| Crystal | Symmetry | Case | lab value | Functional | Remark | Result |
|---|---|---|---|---|---|---|
| MoTe2 | P21/m | sheet, 1 layer | - | rev-vdW-DF2 | - | density of states within about 0.2 eV of the Fermi energy 0.251 states/eV per atom |
| trigonal WMoN$_2$ | P3m1 | - | - | GGA-PBE | doubtful: it includes the strain energy of another functional's geometry | E$_{form}$ -0.46 eV atom⁻¹ |
| (110)-oriented tetragonal CdSnS$_2$ surface | P4/mmm | film thickness 5.6 Å | - | GGA-PBEsol | - | surface energy γ 0.27 J m-2 |
| AlGaH6 | Imma | Hg substituting for Al, 1 in 4 | - | r2SCAN+D3(BJ) | doubtful: it includes the strain energy of another functional's geometry | substitutional energy 3.41 eV |
| InGa5As2PSb3 | Cm | - | - | WC | - | mixing energy relative to InGa$_5$As$_3$Sb$_3$ and InGa$_5$P$_3$Sb$_3$ in the Cm structure 3.069 meV/atom |
| trigonal Ca$_2$Mg$_4$AsBi$_3$ | P3m1 | neutral Mg antisite on the Ca site ($\mathrm{Mg_{Ca}}$) (6-fold site), 30 atoms/cell | - | r²SCAN | - | calculated maximum gap around the Fermi energy 0.823 eV; calculated energy gap between occupied and unoccupied states 0.823 eV |
| (100)-oriented orthorhombic Ga$_5$P$_4$Sb surface | Imm2 | film thickness 8.0 Å | - | GGA-PBE | - | surface energy γ 0.61 J m-2 |
| (11$\bar{2}$0)-oriented trigonal TaWMo surface | P3m1 | film thickness 11.3 Å | - | GGA-PBE | - | surface energy γ 2.90 J m-2 |
| trigonal barium iodide (BaI$_2$) | P31m | neutral Ba self-interstitial ($\mathrm{Ba_{i}}$), supercell of 27 atoms, under barium-rich conditions | - | MACE-MPA-0 (machine-learned potential) | doubtful | formation energy 0.29 eV |
| AlN | F-43m | (110) surface, 7.8 Å film | AlN (F-43m): smallest direct gap 5.93 eV (film, spectroscopic ellipsometry) | SCAN | - | calculated lowest direct bandgap 3.167 eV |
| tetragonal niobium phosphide (NbP) | I4$_1$md | (110) surface plane, film thickness 4.7 Å | - | GGA-PBE | - | work function 4.67 eV |
| trigonal PtAsBr | P3m1 | - | - | r²SCAN | doubtful | density of states within about 0.2 eV of the Fermi energy 0.072 states/eV per atom |